We ran optB86b-vdW on orthorhombic PdBaS₂ (Cmcm, orthorhombic) and found that its atomic volume is 25.1 Å³/atom.

When orthorhombic PtCs₂Te₂ (Immm, orthorhombic) is calculated with GGA-PBE, the atomic volume is 39.7 Å³/atom.

When monoclinic Cr₂RbF₆ (C2/c, monoclinic) is calculated with r2SCAN+U, the atomic volume is 15.5 Å³/atom.

We ran r²SCAN on tetragonal FeBa₂KO₃ (P4mm, tetragonal) and found that its atomic volume is 20.5 Å³/atom.

We ran r²SCAN on TlGa3 (Pmmn) and found that its atomic volume is 22.3 Å³/atom.

We ran r2SCAN+U on tetragonal CrK₂Br₄F (P4/mmm, tetragonal) and found that its atomic volume is 28.9 Å³/atom.

We ran r2SCANh on tetragonal TaLuSr₂O₆ (I4/m, tetragonal) and found that its atomic volume is 13.7 Å³/atom.

When NaTl2CrO4 (Imm2) is calculated with r2SCAN+U, the atomic volume is 19.5 Å³/atom.

When tetragonal Zn₃As₂ (I4̄2d, tetragonal) is calculated with HSE, the atomic volume is 20.5 Å³/atom. In experiments on Zn3As2 (Pn-3m), the volume is 19.61 Å³/atom (diffraction).

We ran r2SCAN+rVV10 on cubic In₂SrO₄ (Fd3̄m, cubic) and found that its atomic volume is 15.0 Å³/atom. In experiments on In2SrO4 (Pnma), the volume is 13.10 Å³/atom (diffraction).

When cubic Mn₃MgN (Pm3̄m, cubic) is calculated with r²SCAN, the atomic volume is 13.0 Å³/atom.

We ran rev-vdW-DF2 on monoclinic GeIBr₂ (C2/m, monoclinic) and found that its atomic volume is 38.0 Å³/atom.

When orthorhombic BeLi₂O₂ (Ibam, orthorhombic) is calculated with r²SCAN, the atomic volume is 7.6 Å³/atom.

We ran r2SCAN+U+rVV10 on orthorhombic CrTlCl₃ (Pnma, orthorhombic) and found that its atomic volume is 24.3 Å³/atom.

When monoclinic MoWK₂O₆ (C2/m, monoclinic) is calculated with r2SCAN+U, the atomic volume is 12.6 Å³/atom.

When LuNi4B (P6/mmm) is calculated with r²SCAN, the atomic volume is 11.8 Å³/atom.

We ran r2SCAN+rVV10 on orthorhombic SnSr₃Se₄ (Cmc2₁, orthorhombic) and found that its atomic volume is 30.1 Å³/atom.

We ran r²SCAN on orthorhombic Au₂Gd (Imma, orthorhombic) and found that its atomic volume is 21.9 Å³/atom.

When cubic As₄O₆ (I4̄3m, cubic) is calculated with HSE06+D3, the atomic volume is 19.1 Å³/atom. In the lab, As4O6 (P21/c) shows a volume of 15.30 Å³/atom (diffraction).

We ran GGA-PBEsol on Ba3Sr2F10 (R-3m) and found that its atomic volume is 17.9 Å³/atom.

We ran r²SCAN on orthorhombic NiCsO₂ (Cmcm, orthorhombic) and found that its atomic volume is 21.1 Å³/atom.

We ran r²SCAN on tetragonal FeNiSr₂O₆ (P4/mmm, tetragonal) and found that its atomic volume is 11.0 Å³/atom.

We ran r²SCAN on tetragonal AuLiF₄ (P4/mcc, tetragonal) and found that its atomic volume is 15.7 Å³/atom. In the lab, AuLiF4 (C2/c) shows a volume of 12.22 Å³/atom (diffraction).

When Mn2Co3NiGe2 (I-42d) is calculated with GGA-PBE, the atomic volume is 12.0 Å³/atom.